DFT results

At the DFT (PBE) level, stishovite (SiO2) (at 12 GPa) (remark: without LO-TO splitting) shows a top zone-centre optical mode of 956 cm-1. When SiO2 (P42/mnm) at ambient pressure is measured, the highest zone-centre phonon is 966.2 cm⁻¹ (Raman).